| formula | space group | case | experimental value | functional | remark | result |
|---|---|---|---|---|---|---|
| Y3Ir2In4 | #174 | - | - | SevenNet-0 (machine-learned potential) | - | elastic tensor component C44 21.89 GPa; Poisson's ratio (Voigt–Reuss–Hill average) 0.414 |
| Ir2CoAl4 | R-3m | - | - | PBEsol | - | atomic volume 14.2 A^3/atom |
| Ca2Pd2Bi | P4/mbm | (100) surface, 11.6 Å film | - | PBEsol | doubtful | near-Fermi-level density of states (DOS, window half-width ≈ 0.2 eV) 0.442 states/eV per atom |
| WIr5Al4 | #123 | - | - | PBEsol | - | atomic volume 13.6 A^3/atom |
| Ba3GaO5 | #140 | neutral Ba monovacancy (V_Ba) (8-fold site), 36-atom cell, from the pure elements | - | r2SCAN | - | defect formation energy 9.25 eV |
| Li2PdSb | F-43m | neutral Li vacancy (next to 4 Li and 4 Pd), 32-atom cell, from the pure elements | - | PBEsol | - | defect formation energy 1.48 eV |
| CdHgTe2 | Pmn21 | - | - | r2SCAN | - | energy relative to the composition-weighted average of CdTe and HgTe in their P42/mnm forms 3.513 meV per atom |
| Zr6Al2P (10-10) | #189 | 6.5 Å film | - | PBEsol | - | near-Fermi-level density of states (DOS, window half-width ≈ 0.2 eV) 1.354 states/eV per atom |
| Nb2GaC MAX phase | - | Pt-on-Ga substitution (Pt_Ga), 1 in 8 | - | r2SCAN+SOC | - | near-Fermi-level density of states (DOS, window half-width ≈ 0.4 eV) 0.386 states/eV per atom |
| InAu3Sn (001) | #59 | 9.8 Å film | - | r2SCAN | - | mean distance to the closest neighbouring atom 2.793 Å; slab thickness between the outermost nuclei 7.338 Å; smallest interatomic separation 2.782 Å |
| Zr4CO | #10 | - | - | r2SCAN | - | elastic Debye temperature θ_D 377.7 K |
| Zn2SiO4 phase II | - | - | Zn2SiO4 (R-3): volume 12.42 Å³/atom (diffraction) | PBEsol | - | atomic volume 11.4 A^3/atom |
| BaIrPtO6 (11-20) | #149 | 7.9 Å film | - | optB88-vdW | - | near-Fermi-level density of states (DOS, window half-width ≈ 0.2 eV) 0.570 states/eV per atom; spin polarization around the Fermi energy 17.31 %; maximum local spin moment 0.539 Bohr magnetons |
| Sc6BiSe3 | #11 | - | - | r2SCAN | - | smallest interatomic separation 2.590 Å |
| La10Ge3As3 | #157 | neutral La monovacancy (V_La) (next to 3 As, 3 Ge and 8 La), 48-atom cell, from the pure elements | - | LDA | doubtful: it includes the strain energy of another functional's geometry | defect formation energy 1.71 eV |
| Sc2Cu2Zn (100) | #127 | 7.0 Å film | - | PBEsol | - | near-Fermi-level density of states (DOS, window half-width ≈ 0.2 eV) 0.851 states/eV per atom |